vanadium molybdenum rhenium sulfide (V2MoReS8), two-dimensional crystal, uniaxial strain εyy = +1.5%, y in-plane and ⊥ shortest lattice vector / r2SCAN / density of states within about 0.2 eV of the Fermi level: 0.343 states/eV per atom
MgSnO2 (space group Pmc21) / PBE (remark: doubtful: it includes the strain energy of another functional's geometry) / formation energy: -1.73 eV/atom
ordered Hg0.5Zn0.5Se0.5Te0.5 (space group R3m) / AM05 / formation energy: -0.29 eV/atom
ruthenium nickel silicide (RuNi3Si8) (space group Cmmm) / PBE / density of states within about 0.4 eV of the Fermi level: 0.253 states/eV per atom
tungsten platinum selenide (WPtSe4) (space group Pmn21) / LDA / density of states within about 0.4 eV of the Fermi level: 0.533 states/eV per atom
L12 Fe3Al / PBEsol / formation energy: -0.18 eV/atom; vs measured: Fe3Al (Fm-3m): formation enthalpy = -78 kJ/mol (assessed experimental data)
Ca2PI (space group R-3m), uniaxial strain ∥ [11-20]: +2.4%, transverse dimensions constant / CHGNet 0.3.0 (machine-learned potential) / energy relative to the unstrained cell: 2.583 meV/atom / uniaxial stress, positive in tension: 1.147 GPa
indium lead telluride (InPbTe) (space group R-3m), pressurized to 1.5 GPa / LDA / density of states within about 0.2 eV of the Fermi level: 0.134 states/eV per atom